Simulation summary

When Zr₅Ga₃O [P6₃/mcm] is calculated with r2SCAN, the electronic density of states near the Fermi level (within about 0.4 eV) is 0.551 states/eV per atom.
We ran r2SCAN on an aluminum dopant on a gallium site (site 3 of 4) in ordered In₀.₅Ga₀.₅P₀.₃₇₅As₀.₆₂₅ [P3m1] (substituted fraction x = 1/12) and found that its energy of substitution is -0.38 eV.
We ran PBEsol on HfMoN₂ [Pnma] and found that its ΔHf is -1.27 eV/atom.
When Ti6O11Cl [Cm] (far pair) is calculated with r2SCAN (remark: doubtful: the reference from which the result counts may be unsound), the pair association energy (negative favors association) is 1.478 eV.
When a (112̄0) slab of CuInSn [R3̄m] (d_slab = 4.5 Å) is calculated with MS0 (remark: doubtful), the electronic density of states near the Fermi level (within about 0.2 eV) is 0.430 states/eV per atom.
When Ti₃MoCu₂ [P4/mmm] is calculated with r2SCAN+SOC, the electronic density of states near the Fermi level (within about 0.2 eV) is 1.150 states/eV per atom.
When a rubidium dopant on a barium site (12-fold site) in Ba₂CaAu [R3m] (25% Rb-doped) is calculated with r2SCAN, the electronic density of states near the Fermi level (within about 0.4 eV) is 0.915 states/eV per atom.
We ran HSE06 on the (100) surface of Zn2GaPN4 [I-4] (11.1 Å film) and found that its conduction band minimum below the vacuum level is 4.95 eV.
When a neutral vacant yttrium site in YRuRh₂C [P4/mmm] (vs. pure elements, 30 atoms/cell) is calculated with PBEsol, the formation energy is 5.41 eV.
When TaRh₃ [P6₃/mmc] is calculated with BEEF-vdW, the electronic density of states near the Fermi level (within about 0.4 eV) is 0.621 states/eV per atom.
When a neutral vacant bismuth site in SrInBi₂ [P4/mmm] (vs. pure elements, 32 atoms/cell) is calculated with HSE06 (remark: doubtful: it includes the strain energy of another functional's geometry), the formation energy is 0.76 eV.
We ran MS0 on a neutral vacant cadmium site in ordered CdS₀.₅Se₀.₅ [I4₁/amd] (vs. pure elements, 32 atoms/cell) (remark: doubtful: it includes the strain energy of another functional's geometry) and found that its formation energy is 2.43 eV.
When La₂Cu₃Pd₃Ni₄ [Cmmm] is calculated with SCAN+rVV10 (remark: doubtful: it includes the strain energy of another functional's geometry), the mixing energy relative to LaPd₃Ni₂ and LaCu₃Ni₂ in the P6/mmm structure is -23.72 meV per atom.
When BiNbO4 (P-1) is measured, the optical gap is 3.36 eV (at an unstated temperature, by diffuse reflectance, on a polycrystal). When an iridium dopant on a niobium site (site 1 of 2) in triclinic bismuth niobate (substituted fraction x = 1/4) is calculated with BEEF-vdW (remark: doubtful), the calculated largest spacing between adjacent energy levels near the Fermi level is 1.200 eV.
We ran HSE06+D3(BJ) on a 2D sheet of ErSeI [Pmmn] (2-layer) (remark: not the ground state) and found that its conduction band minimum below the vacuum level is 3.87 eV.
We ran N12 on a (100) slab of YCuBi₂ [P4/nmm] (d_slab = 9.0 Å) and found that its E_vac − EF is 3.56 eV.
When the neutral hydrogen interstitial in PbTi₂SnO₆ [Amm2] (30 atoms/cell) is calculated with PBEsol (remark: doubtful: the moment doesn't fit the electron count, so bands are partly filled on this k-mesh), the net spin magnetization integrated over the cell is 0.557 μB and the largest single-site spin moment (m_max) is 0.108 μB.
We ran HSE06 on a thin (010)-oriented layer of ordered InP₀.₄Sb₀.₆ (≈9-Å-thick layer, indices in the ordered crystal's lattice basis) and found that its E_vac − EF is 4.55 eV.
We ran mBJ on BaSrTi2O6 [R3m] and found that its me* is 1.53 m₀.
We ran PBEsol on the (11-20) surface of Hf2ZrVN4 [R3m] (7.9 Å film) and found that its specific surface energy is 2.75 J m-2.
We ran MACE-MPA-0 (machine-learned potential) on Sn substituting for Si in SrSiO3 [Pm-3m] (1 in 8) and found that its energy of substitution is 3.08 eV.
We ran BEEF-vdW on a (112̄0) slab of Ba₂Pt₆GaAs [R3̄m] (d_slab = 13.4 Å) and found that its electronic density of states near the Fermi level (within about 0.2 eV) is 0.459 states/eV per atom.
When a (101) slab of Sc₃Rh₂Al [P4/mmm] (d_slab = 12.3 Å) is calculated with SG4, the E_vac − EF is 3.53 eV.
When a (100) slab of CdZn₂SSe₂ [I4̄m2] (d_slab = 10.0 Å) is calculated with HSE06, the ionization potential (IP) is 6.22 eV.
When a neutral vacant iron site in weberite Na₂NiFeF₇ (44 atoms/cell) is calculated with HSEsol (remark: not the ground state; doubtful: the run may have ended in a false, metastable or unconverged electronic or spin state), the calculated largest spacing between adjacent energy levels near the Fermi level is 1.087 eV and the calculated E_gap (HOMO-LUMO) is 0.000 eV.
We ran r2SCAN on Li substituting for Ag (site 1 of 3) in Ba2Ag4Zn3Ga [C222] (1 in 12) and found that its energy of substitution is 0.17 eV.
We ran r2SCAN on Mg₄Au₂Zn [R3̄m] and found that its electronic density of states near the Fermi level (within about 0.4 eV) is 0.296 states/eV per atom.
We ran HSE06 on Ca₂RuAlO₆ [Fm3̄m] (remark: not the ground state) and found that its volume per atom is 10.8 Å3/atom.
When a bismuth dopant on a selenium site (next to 1 Ta and 2 W) in Ta₂NbWSe₈ [Pmm2] (substituted fraction x = 1/16) is calculated with r2SCAN-L, the electronic density of states near the Fermi level (within about 0.4 eV) is 0.576 states/eV per atom.
We ran PET-OMAD-S (machine-learned potential) on LiAgAl₂Se₄ [I4̄] and found that its bulk modulus is 47 GPa.
We ran HSE06 on CsNa₂SbSe₄ [I4̄2m] and found that its calculated largest spacing between adjacent energy levels near the Fermi level is 2.712 eV and its calculated E_gap (HOMO-LUMO) is 2.712 eV.
We ran PBEsol on PtNi8 [I4/mmm] and found that its magnetic moment is 0.62 Bohr magnetons per atom.